Simulation summary

r2SCAN meta-GGA run on AgSrSeF (P4/nmm, No. 129) finished: calculated least direct gap = 1.55 eV
r2SCAN meta-GGA run on half-Heusler TiPtSn (F-43m, No. 216) finished: calculated least direct gap = 1.67 eV
HSE06 hybrid DFT run on K3SnSb3 (Cm, No. 8) finished: calculated least direct gap = 0.19 eV
HSE06 hybrid DFT run on NaPS3 (P2_1, No. 4) finished: calculated least direct gap = 4.03 eV
r2SCAN+rVV10 run on CrVO(PO4) (Imma, No. 74) finished: calculated least direct gap = 0.17 eV
HSE06 hybrid DFT run on TaNSe (P3m1, No. 156) finished: calculated least direct gap = 1.25 eV
HSE06 hybrid DFT run on ordered Cs0.4K0.6ZnAs (P-6m2, No. 187) finished: calculated least direct gap = 1.17 eV
HSE06 hybrid DFT run on Na2CdSnS4 (I-4, No. 82) finished: calculated least direct gap = 3.01 eV
r2SCAN meta-GGA run on BaB2O4 (C2) finished: calculated least direct gap = 5.27 eV
HSE06 hybrid DFT run on CsK2Au3Bi2 (P6_3/mmc, No. 194) finished: calculated least direct gap = 1.01 eV
HSE06 hybrid DFT run on TeSe2 (C2, No. 5) finished: calculated least direct gap = 1.31 eV
HSE06 hybrid DFT run on Li6O(PO4)Cl (F-43m, No. 216) finished: calculated least direct gap = 7.29 eV
HSE06 hybrid DFT run on RbAuCl4 (C2/c, No. 15) finished: calculated least direct gap = 3.20 eV
r2SCANh run on double perovskite Ba2LuTaO6 finished: calculated least direct gap = 4.90 eV, density = 8.22 g/cm³, energy above competing phases = -105 meV/atom
HSEsol run on Fr2NaSbCl6 (P6_3mc, No. 186) finished: calculated least direct gap = 4.23 eV, calculated band gap with spin-orbit coupling = 3.87 eV, density = 4.18 g/cm³, energy above competing phases = 8 meV/atom
HSE06 hybrid DFT run on Tl2TaF7 (P-4m2) finished: calculated least direct gap = 5.83 eV
HSE06 hybrid DFT run on InBr (Cmcm, No. 63) finished: calculated least direct gap = 1.67 eV; vs expt.: smallest direct gap = 2.33 eV (2 K, polarised reflection)
r2SCAN0 run on SrSiF6 (Fm-3m, No. 225) finished: calculated least direct gap = 10.63 eV, density = 2.81 g/cm³, energy above competing phases = 36 meV/atom
r2SCAN meta-GGA run on Sr3Bi2Si3O12 (Ia-3d, No. 230) finished: calculated least direct gap = 3.53 eV
HSE06 hybrid DFT run on K2Pd3S4 (Fmmm, No. 69) finished: calculated least direct gap = 2.18 eV
HSE06 hybrid DFT run on CdPtF4 (I4/mcm, No. 140) finished: calculated least direct gap = 2.98 eV
HSE06 hybrid DFT run on Bi2HgO2S2 (C2/m, No. 12) finished: calculated least direct gap = 3.20 eV
r2SCAN meta-GGA run on Mn2O3 (C2/c, No. 15) finished: calculated least direct gap = 0.89 eV; vs expt.: Mn2O3 (ζ, perovskite, P-1): band gap = 0.45 eV (direct)
HSE06 hybrid DFT run on CsWOF5 (Imm2, No. 44) finished: calculated least direct gap = 6.11 eV
HSE06+D3 run on BiB3S6 (R3, No. 146) finished: calculated least direct gap = 3.00 eV, calculated band gap with spin-orbit coupling = 2.54 eV, density = 3.43 g/cm³, energy above competing phases = 60 meV/atom
HSE06 hybrid DFT run on LiNbO3-type ZnTiO3 (R3c, No. 161) finished: calculated least direct gap = 4.64 eV; vs expt.: ZnTiO3 (R-3): band gap = 3.1 eV
HSEsol run on Na2PdS2 (Cmc2_1, No. 36) finished: calculated least direct gap = 2.62 eV, density = 3.68 g/cm³, energy above competing phases = -36 meV/atom
r2SCANh run on Cs2Hf4O9 (C2/m, No. 12) finished: calculated least direct gap = 5.99 eV, calculated band gap with spin-orbit coupling = 5.75 eV, density = 8.26 g/cm³, energy above competing phases = 49 meV/atom
HSE06 hybrid DFT run on NaLi8NSe3 (Pm-3m, No. 221) finished: calculated least direct gap = 3.18 eV
HSE06 hybrid DFT run on ScTaPd2Sn2 (I-42d, No. 122) finished: calculated least direct gap = 0.85 eV
r2SCAN+D4 run on (PCl3)(P4O9) (Cm) finished: calculated least direct gap = 5.00 eV
HSE06 hybrid DFT run on Ac2ZrO4I2 (I4/mmm, No. 139) finished: calculated least direct gap = 3.96 eV